| crystal | space group | case | expt. | theory | result |
|---|---|---|---|---|---|
| NiFe | R-3m | - | NiFe (alloy, Fm-3m): ordered moment = 2.6 μB (for Fe, neutron diffuse scattering) | DFT-PBE | density of states within about 0.2 eV of the Fermi energy 0.903 states/eV per atom; mean Fermi velocity ⟨vF⟩ 3.445 10⁵ m/s; spin polarization around the Fermi energy -61.98 %; largest atomic spin magnetic moment 2.548 μ_B |
| PbTiBr₆ | R3 | atomically thin sheet, 4L | - | PBE+D3(BJ) | calculated band gap 1.22 eV |
| SrZrO2 | R3m | (11-20) surface, 7.3 Å film | - | DFT-PBEsol | avg. NN distance rNN 2.086 Å; film thickness measured between the outermost atomic centers 5.689 Å; closest atom–atom distance 1.926 Å |
| In₃GaSe₃S | P3m1 | - | - | MACE-MPA-0+D3(BJ) (machine-learned potential) | V/N 27.9 A^3/atom |